Computed values

Compound; Symmetry; Functional; Remark; Result; experiment
CuWO3F2; P21/m; r2SCAN+U+rVV10; -; "largest atomic moment 0.78 μB; magnetisation 0.00 T; lead of parallel spins over the best other order -1 meV per magnetic atom"; -
AsIrO5; No. 15; r2SCAN+rVV10; -; "largest atomic moment 0.43 μB; magnetisation 0.00 T; size of the spin polarisation at Fermi level 0.00 %; lead of parallel spins over the best other order -17 meV per magnetic atom"; -
PdSb3V3; No. 5; r2SCAN+rVV10; -; "largest atomic moment 1.26 μB; magnetisation 0.07 T; size of the spin polarisation at Fermi level 12 %; lead of parallel spins over the best other order -22 meV per magnetic atom"; -
Cr2S5Sn2; No. 7; r2SCAN+rVV10; the magnetic order is undecided; "largest atomic moment 2.77 μB; magnetisation 0.38 T; lead of parallel spins over the best other order 0.0 meV per magnetic atom"; -
O6TiV2; No. 12; r2SCAN+U; -; "largest atomic moment 0.78 μB; magnetisation 0.00 T; lead of parallel spins over the best other order -2 meV per magnetic atom"; -
O2ScZn; No. 143; r²SCAN; -; "largest atomic moment 0.14 μB; magnetisation 0.01 T; size of the spin polarisation at Fermi level 63 %; lead of parallel spins over the best other order 15 meV per magnetic atom"; -
Co3O5Zr; No. 7; r2SCAN+U+rVV10; -; "largest atomic moment 2.44 μB; magnetisation 0.00 T; lead of parallel spins over the best other order -57 meV per magnetic atom"; -
Mn3O6W; No. 7; r2SCAN+U; -; "largest atomic moment 4.16 μB; magnetisation 0.00 T; lead of parallel spins over the best other order -26 meV per magnetic atom"; Mn3O6W (Ni3TeO6-type, R3): ordered moment 4.2 μB (for Mn, 5 K, neutron powder diffraction)
O7Ru2Zr; No. 14; r2SCAN+rVV10; -; "largest atomic moment 1.26 μB; magnetisation 0.00 T"; -
FeO4V; No. 113; r2SCAN+U; -; "largest atomic moment 3.92 μB; magnetisation 0.00 T; lead of parallel spins over the best other order -74 meV per magnetic atom"; FeO4V (P-1): ordered moment 4.51 μB (for Fe, the largest of three sites, along the ellipse's major axis, at 2 K, by neutron diffraction)
FeCr2O4; I41/amd; r2SCAN+U; -; "largest atomic moment 3.32 μB; magnetisation 0.31 T; lead of parallel spins over the best other order -38 meV per magnetic atom"; FeCr2O4 (spinel, Fd-3m): saturation moment per atom 0.12 μB (4.2 K, at 10 kOe)
AuCoCu2GeRe; No. 156; r²SCAN; -; "largest atomic moment 1.78 μB; magnetisation 0.39 T; size of the spin polarisation at Fermi level 2 %; lead of parallel spins over the best other order 101 meV per magnetic atom"; -
Mn3Ti2Zr3; No. 166; r²SCAN; -; "largest atomic moment 3.02 μB; magnetisation 0.07 T; size of the spin polarisation at Fermi level 7 %"; -
Co3Ni4Pd; No. 166; r²SCAN; -; "largest atomic moment 2.00 μB; magnetisation 1.15 T; size of the spin polarisation at Fermi level 69 %; lead of parallel spins over the best other order 93 meV per magnetic atom"; -
LiGdHfO4; P4/nmm; r²SCAN; -; "largest atomic moment 6.85 μB; magnetisation 0.00 T; lead of parallel spins over the best other order -4 meV per magnetic atom"; -
Ni3MoO6; R3; r2SCAN+U; -; "largest atomic moment 1.65 μB; magnetisation 0.00 T; lead of parallel spins over the best other order -8 meV per magnetic atom"; -
Fe6NiSi9Y4; No. 5; r²SCAN; the magnetic order is undecided; "largest atomic moment 2.28 μB; magnetisation 0.00 T; size of the spin polarisation at Fermi level 0.00 %"; -
GeO7W2; No. 5; r2SCAN+U+rVV10; the magnetic order is undecided; "largest atomic moment 0.37 μB; magnetisation 0.00 T; lead of parallel spins over the best other order -6 meV per magnetic atom"; -
Ni3O5V; No. 2; r2SCAN+U; -; "largest atomic moment 1.69 μB; magnetisation 0.06 T; lead of parallel spins over the best other order -55 meV per magnetic atom"; -
NiAs-type NiTe; P63/mmc; r²SCAN; the magnetic order is undecided; "largest atomic moment 0.46 μB; magnetisation 0.00 T; size of the spin polarisation at Fermi level 0.00 %; lead of parallel spins over the best other order -2 meV per magnetic atom"; -
GaSi2V; No. 71; r²SCAN; -; "largest atomic moment 1.16 μB; magnetisation 0.00 T; size of the spin polarisation at Fermi level 0.00 %"; -
Fe2Ir4LiMg2V3; No. 164; r²SCAN; -; "largest atomic moment 2.59 μB; magnetisation 0.00 T; size of the spin polarisation at Fermi level 0.00 %; lead of parallel spins over the best other order -37 meV per magnetic atom"; -
Cu2O4Th; No. 88; r²SCAN; -; "largest atomic moment 0.60 μB; magnetisation 0.00 T; lead of parallel spins over the best other order -14 meV per magnetic atom"; -
Ta; P6/mmm; r²SCAN; the magnetic order is undecided; "largest atomic moment 0.07 μB; magnetisation 0.02 T; size of the spin polarisation at Fermi level 6 %; lead of parallel spins over the best other order 0.2 meV per magnetic atom"; -